DFT results

crystal	symmetry	system	method	result	lab value
SnPt3S8	C2/m	-1.2% biaxial strain in the (100) plane	r2SCAN+rVV10	lattice constant a 22.87 Å; lattice constant b 3.535 Å; lattice constant c 6.114 Å; density 6.690 g/cm³; mean distance to the nearest neighbour 2.399 Å; shortest distance from Pt to its first shell of neighbours 2.382 Å	-
Sb₂AsS₂	C2/m, No. 12	-	rev-vdW-DF2	volume 24.2 Å³ per atom	volume 24.04 Å³/atom (diffraction)
Ag₃SO₄F	P4̄3m, No. 215	-	LDA	hole mass (harmonic mean over directions) 1.259 m_e	-
Mn₄Fe₄Co	I4/mmm, No. 139	-	GGA-PBEsol	energy of formation 0.07 eV per atom	-
Zr₃TiSe	Pm3̄m, No. 221	-	r²SCAN	density 5.468 g/cm³; mean distance to the nearest neighbour 2.683 Å; lattice constant a 4.955 Å; mean distance from the Se site to its 6 nearest neighbours 2.477 Å	-
TaTi₂O₆	P3̄1m, No. 162	P-31m order with 67% unlike pairs	HSE	largest spin moment on one atom 0.416 μB	-
RuNi₃Ge₂Si₂	Amm2, No. 38	-	r²SCAN	density 7.897 g/cm³; mean distance to the nearest neighbour 2.364 Å; lattice constant a 3.090 Å; lattice constant b 6.706 Å; lattice constant c 9.714 Å; mean distance from the Ru site to its 6 nearest neighbours 2.470 Å	-
Zr₄RuAlC₂	P6̄m2, No. 187	at 8 GPa	r²SCAN	volume 15.7 Å³ per atom	-